Computed values

compound; space group; system; functional; remark; result; experiment
PdNiGe; #129; neutral N in an interstitial position (N_{i}), vs. pure elements, 24 atoms/cell; HSE06; doubtful: it includes the strain energy of another functional's geometry; E_form 4.55 eV; -
fergusonite YNbO4; -; substitutional Gd impurity at the Nb site (GdNb), substitution level 1/4; HSE06; -; "theoretical max. energy gap near EF 3.006 eV; theoretical energy of the lowest unoccupied state relative to the highest occupied state 1.812 eV; total spin magnetic moment of the cell 5 μ_B; maximum atom-resolved spin moment 6.891 μ_B"; undoped YNbO4 (monoclinic fergusonite, C2/c): band gap 4.56 eV (powder, 300 K, diffuse reflectance)
CsNa2TaS4(100) surface; #121; 3.6-Å-thick slab; HSE06; -; CBM depth below vacuum 2.92 eV; -
beta-PbO2; -; -; HSE12; -; "theoretical max. energy gap near EF 0.267 eV; theoretical energy of the lowest unoccupied state relative to the highest occupied state 0.267 eV"; optical gap 1.7 eV (β)
Zn3PBrI2; #6; neutral vacant I site (VI) (3-fold site), 28 atoms per supercell; HSE06; -; "theoretical max. energy gap near EF 1.057 eV; theoretical energy of the lowest unoccupied state relative to the highest occupied state 1.057 eV; total spin magnetic moment of the cell 1 μ_B; maximum atom-resolved spin moment 0.091 μ_B"; -
V2WMoTe8; #156; neutral vacant vanadium site (Va_{V}) (site 1 of 2), 48 atoms per supercell; rVV10; doubtful: the moment doesn't fit the electron count, so bands are partly filled on this k-mesh; "total spin magnetic moment of the cell 4.853 μ_B; maximum atom-resolved spin moment 1.046 μ_B"; -
Mg2Ti4CN; P-3m1; -; PET-MAD-S 1.6 (machine-learned potential); -; "C44 48.74 GPa; νH 0.235; polycrystalline longitudinal sound velocity 7.189 km/s; transverse sound velocity vt of the polycrystalline aggregate 4.232 km/s; θD from elastic constants 568.2 K"; -
Sc2PTe2; #166; -; r2SCAN+D3(BJ); -; theoretical energy gap 0.00 eV; -
In3P2As; #5; -; PBEsol; doubtful: it relaxed to a cell whose proportions differ from the given one's by over 8%; "theoretical max. energy gap near EF 0.234 eV; theoretical energy of the lowest unoccupied state relative to the highest occupied state 0.234 eV"; -
Ba4Mo2SO7; #12; -; PBEsol; -; volume per atom 16.4 Å3/atom; -
DyH2; Fm-3m; -; TM; -; "N(E) within ~0.2 eV of EF 2.741 states/eV per atom; mean Fermi speed 0.691 10⁵ m/s; spin polarization near EF -91.59 %; maximum atom-resolved spin moment 4.531 μ_B"; -
BeCdSe2; #31; -; r2SCAN; doubtful; hole effective mass (harmonic mean over directions) 0.759 mₑ; -